First-principles data

According to GAM, cubic Cs₂CdZnF₆ (#225) has a cell volume per atom of 17.5 Å³ per atom. At the DFT-HSE06 level, hR24-WB₃ (#166) shows a cell volume per atom of 9.1 Å³ per atom. At the DFT-r2SCAN level, rhombohedral CdIn₂GeO₆ (#148) shows a cell volume per atom of 12.1 Å³ per atom. According to AM05, MgTiCuZn (F-43m) has a cell volume per atom of 14.9 Å³ per atom. According to MS1, rhombohedral Li₂TaBiO₆ (#146) has a cell volume per atom of 11.1 Å³ per atom. At the HISS level, rhombohedral TlGeI₃ (#148) shows a cell volume per atom of 45.1 Å³ per atom. At the DFT-PBEsol level, TiS (P-6m2) shows a cell volume per atom of 14.3 Å³ per atom. In experiments on TiS (R-3m), the volume is 14.86 Å³/atom (diffraction). At the rVV10 level, monoclinic NiGa₂S₄ (#12) shows a cell volume per atom of 20.1 Å³ per atom. According to SOGGA11, tetragonal Ti₃Rh₂Pt (#123) has a cell volume per atom of 15.4 Å³ per atom. According to DFT-r2SCAN, ZnCN2 (I-42d) (at 6 GPa) has a cell volume per atom of 11.8 Å³ per atom. Experiment gives ZnCN2 (I-42d) at ambient pressure a volume of 13.16 Å³/atom (293 K, diffraction). According to r²SCAN+D4, monoclinic AlGa₃Se₄ (#5) has a cell volume per atom of 23.7 Å³ per atom. At the r²SCAN+D4 level, triclinic Cu₂InAlTe₂Se₂ (#1) shows a cell volume per atom of 25.5 Å³ per atom.